{"compound": "MnIrZn2", "space_group": "P4/mmm, tetragonal", "method": "DFT (r2SCAN)", "volume [Å³/atom]": 13.8}
{"compound": "CsLuP2O7", "space_group": "P21/c, monoclinic", "method": "DFT (r2SCAN)", "volume [Å³/atom]": 16.3}
{"compound": "Y3In4", "space_group": "Immm, orthorhombic", "method": "DFT (r2SCAN)", "volume [Å³/atom]": 26.5}
{"compound": "SrCeCuSeS2", "space_group": "Cmcm", "method": "DFT (r2SCAN)", "volume [Å³/atom]": 24.8}
{"compound": "C9H8N4", "space_group": "P21, monoclinic", "method": "r²SCAN+rVV10", "volume [Å³/atom]": 9.4, "observed": "volume = 9.84 Å³/atom (100 K, diffraction)"}
{"compound": "CaZn5", "space_group": "Pnma, orthorhombic", "method": "DFT (r2SCAN)", "volume [Å³/atom]": 17.8}
{"compound": "Ir2FeGa", "space_group": "I4/mmm, tetragonal", "method": "DFT (r2SCAN)", "volume [Å³/atom]": 13.7}
{"compound": "Ni6GaSn", "space_group": "P-6m2, hexagonal", "method": "DFT (r2SCAN)", "volume [Å³/atom]": 11.8}
{"compound": "ScNiGe3", "space_group": "Cmmm, orthorhombic", "method": "DFT (r2SCAN)", "volume [Å³/atom]": 16.8}
{"compound": "Rb2CaBe2Se4", "space_group": "C2/m, monoclinic", "method": "r²SCAN+rVV10", "volume [Å³/atom]": 25.3}
{"compound": "Ba2Zn5Sn3", "space_group": "Ibam, orthorhombic", "method": "DFT (r2SCAN)", "volume [Å³/atom]": 24.5}
{"compound": "Ag4Zn", "space_group": "I4/mmm, tetragonal", "method": "DFT (r2SCAN)", "volume [Å³/atom]": 16.6}
{"compound": "Ca3Rh2As3", "space_group": "Cmcm", "method": "DFT (r2SCAN)", "volume [Å³/atom]": 20.4}
{"compound": "YZn2Ga", "space_group": "Amm2", "method": "DFT (r2SCAN)", "volume [Å³/atom]": 18.2}
{"compound": "Y2IrGeSi", "space_group": "C2/m, monoclinic", "method": "DFT (r2SCAN)", "volume [Å³/atom]": 20.0}
{"compound": "Ba2BiSe4", "space_group": "Pbam, orthorhombic", "method": "r²SCAN+rVV10", "volume [Å³/atom]": 32.7}
{"compound": "C7H5FN2S", "space_group": "P21/c, monoclinic", "method": "r²SCAN+rVV10", "volume [Å³/atom]": 10.3}
{"compound": "Sr2ZnMoO6", "space_group": "P21/c, monoclinic", "method": "DFT (r2SCAN)", "volume [Å³/atom]": 12.4, "observed": "Sr2ZnMoO6 (I4/m): volume = 12.46 Å³/atom (diffraction)"}
{"compound": "Mg9Ag11In4", "space_group": "Cmmm", "method": "DFT (r2SCAN)", "volume [Å³/atom]": 19.1}
{"compound": "C13H11ClF2N2O3", "space_group": "P-1, triclinic", "method": "r²SCAN+rVV10", "volume [Å³/atom]": 9.9}
{"compound": "MnSc6O12", "space_group": "R-3, rhombohedral", "method": "r²SCAN+U", "volume [Å³/atom]": 10.9}
{"compound": "Li2P3", "space_group": "C2/m, monoclinic", "method": "DFT (r2SCAN)", "volume [Å³/atom]": 17.3}
{"compound": "BaBO2(OH)", "space_group": "P21/c, monoclinic", "method": "DFT (r2SCAN)", "volume [Å³/atom]": 13.8}
{"compound": "YbYS3", "space_group": "Cmcm, orthorhombic", "method": "DFT (r2SCAN)", "volume [Å³/atom]": 22.3}